Simulation summary

Crystal & Space group & Case & Method & Remark & Result & measured \\
\hline
PtPdTe2S2 & Pm & Br substituting for Te (3-fold site), 1 in 8 & PBE+D3(BJ) & - & substitution energy E$_{sub}$ 0.15 eV & - \\
MoSTe & - & Sb substituting for Te in a sheet, 25% Sb & PW91 & doubtful & WF 5.59 eV & - \\
monoclinic InTe(010) surface & C2/m, No. 12 & 6.7 Å film & PBEsol & - & E$_{surf}$ 0.46 J/m² & - \\
Zr3O & R-3c & - & PBEsol & - & electronic density of states near the Fermi level (within about 0.4 eV) 0.615 states/eV per atom & - \\
zinc-blende AlAs & F-43m & (110) surface, 18.1 Å film & PBE+D3 & - & CBM depth below vacuum 4.28 eV & AlAs (F-43m): electron affinity 3.5 eV (approximate value) \\
tetragonal Pb$_8$SeS$_3$Te$_4$ & I4/mmm, No. 139 & - & r2SCAN & - & V/N 31.4 Å³/atom & - \\
diamond-cubic Ge & Fd-3m & - & r2SCAN & - & G$_H$ 54.66 GPa; VRH Young's modulus 130.7 GPa; second-order elastic constant C$_{11}$ 126.6 GPa; second-order elastic constant C$_{12}$ 44.13 GPa; second-order elastic constant C$_{44}$ 66.02 GPa; Poisson's ratio (Voigt–Reuss–Hill average) 0.196 & shear modulus 54.5 GPa (isotropic aggregate from single-crystal elastic constants), Young's modulus 129 GPa, C11 129 GPa (cubic, single crystal, 298 K), C12 47.9 GPa (diamond, single crystal), C44 67.1 GPa (at room temperature, by ultrasonic waves, on a single crystal), Poisson's ratio 0.28 \\
rhombohedral MgSnSSe(11$\bar{2}$0) surface & R3m, No. 160 & 3.9 Å film & vdW-DF2 & - & theoretical E$_g$^dir 2.564 eV & - \\